Simulation summary

crystal & symmetry & case & method & remark & result & expt. \\
\hline
FeIr$_2$Ni intermetallic & P$\bar{6}$m2, no. 187 & - & PET-OMat-S (machine-learned potential) & - & cell volume per atom 12.8 A^3/atom & - \\
Sn3GeO8 & C2/m & - & MACE-MPA-0+D3(BJ) (machine-learned potential) & - & E$_{form}$ -1.90 eV/atom & - \\
Ga$_2$Al$_2$SbAs$_3$ & Fmm2, no. 42 & 2 GPa & GGA-PBEsol & - & longest Al–neighbour distance in the first coordination sphere 2.604 Å; volumetric change -2.818 % & - \\
Mg$_2$Cd$_3$S$_4$Te & I$\bar{4}$m2, no. 119 & - & HSE & - & calculated direct band gap 1.974 eV & - \\
Co$_3$NiTe$_4$ (cobalt nickel telluride) & P2/m, no. 10 & - & GGA-PBE & - & mean Ni-site bond distance (CN = 8) 2.658 Å & - \\
Cd$_2$ZnCl$_6$ (cadmium zinc chloride) & - & 2D form & HSE & - & electron affinity χ 2.90 eV & - \\
InGaBi2 & P3m1 & - & PET-OMat-S (machine-learned potential) & - & softest optical mode frequency at q = 0 (negative if unstable) 21.84 cm⁻¹ & - \\
AlAs$_{2}$Ga$_{6}$InSb$_{6}$ & Imm2 & under uniaxial strain of -1.6% in the [010] direction & r²SCAN & - & longest Sb–neighbour distance in the first coordination sphere 2.728 Å; mean strain normal to the load axis 0.402 % & - \\
TiTaN2 & P4/mmm & - & SevenNet-l3i5 (machine-learned potential) & - & E$_{form}$ -1.37 eV/atom & - \\
Al4AsSb3 & P-4m2 & - & PET-MAD-S 1.6 (machine-learned potential) & - & cell volume per atom 27.8 A^3/atom & - \\
Fe3Co2Ni & P-3m1 & on the lattice of Fe3Co2Pd & optB86b-vdW & - & net spin moment 2.08 μB per atom & - \\
MnP-type chromium monophosphide & - & - & GGA-PBEsol & - & theoretical density 5.875 g cm⁻³; nearest-neighbor distance averaged over all atoms 2.283 Å; length of lattice vector a 5.280 Å; b-axis length 3.016 Å; unit-cell parameter c 5.889 Å; mean Cr-site bond distance (CN = 6) 2.334 Å & density 5.49 g/cm³ (X-ray), a = 5.366, b = 3.13, c = 5.94 Å (diffraction, on the paper's own axes) \\
ordered PbS₀.₂₅Se₀.₂₅Te₀.₅ & C2/m & uniaxial ε_[100] = +1.5%, ε_⊥ = 0 & PET-OMat-S (machine-learned potential) & - & E$_{strained}$ − E$_{unstrained}$ 1.422 meV/atom; axial stress under uniaxial loading (tensile positive) 0.930 GPa & - \\
B2 CoFe & Pm$\bar{3}$m, no. 221 & - & r²SCAN & without LO-TO splitting & highest optical phonon frequency at Γ 276 cm⁻¹ & - \\
GaBP$_2$ & P3m1, no. 156 & (0001) plane strained biaxially by +1% & PW91 & without LO-TO splitting & highest optical phonon frequency at Γ 692 cm⁻¹ & - \\
Ga$_2$Al$_2$AsP$_3$ & Fmm2, no. 42 & - & PBE+D4 & - & cell volume per atom 20.8 A^3/atom & - \\
Rb$_4$K$_2$Fe$_2$O$_5$ (rubidium potassium iron oxide) & C2/m, no. 12 & - & PBE+U & - & length of lattice vector a 6.992 Å; b-axis length 12.03 Å; unit-cell parameter c 6.970 Å; ∠(a, c) of the conventional cell 90.20 deg & - \\
Zr3VC4 & Pm-3m & -1% biaxial strain in the (110) plane & GGA-PBE & - & density of states within about 0.2 eV of the Fermi energy 0.345 states/eV per atom & - \\
Pb$_2$GaNbO$_6$ (lead gallium niobium oxide) & P4/mmm, no. 123 & - & MACE-MPA-0 (machine-learned potential) & - & modulus of rigidity (Hill average) 73.49 GPa; aggregate Young's modulus Y (VRH) 191.2 GPa; C11 280.0 GPa; C12 104.0 GPa; C13 110.6 GPa; C33 235.9 GPa & - \\
Pb2ZrNbO6 & Pmm2 & - & GGA-PBEsol & - & theoretical density 8.314 g cm⁻³; nearest-neighbor distance averaged over all atoms 2.106 Å; length of lattice vector a 4.108 Å; b-axis length 8.165 Å; unit-cell parameter c 4.136 Å; mean Pb-site bond distance (CN = 4) 2.581 Å & - \\
Mn$_3$Fe$_3$Ge$_2$ (manganese iron germanide) & P$\bar{6}$m2, no. 187 & uniaxially strained by -1.5% along [0001] & CHGNet 0.3.0 (machine-learned potential) & - & cell volume per atom 12.0 A^3/atom & - \\
Na$_2$TaNbO$_6$ (sodium tantalum niobium oxide) & R3, no. 146 & uniaxially strained by +0.5% along [0001] & GGA-PBEsol & doubtful & hole effective mass m$_h$* harmonically averaged over directions 3.056 m_e & - \\
WNbP2Br2 & P-6m2 & -1.6% biaxial strain in the (0001) plane & rev-vdW-DF2 & - & length of lattice vector a 3.216 Å; unit-cell parameter c 12.68 Å; theoretical density 7.290 g cm⁻³; nearest-neighbor distance averaged over all atoms 2.557 Å; d$_{min}$(Br–first shell) 2.651 Å; longest Br–neighbour distance in the first coordination sphere 2.651 Å & - \\
TaNbO5 & Pm & +3% uniaxial strain along [001] & GGA-PBE & - & cell volume per atom 14.2 A^3/atom & - \\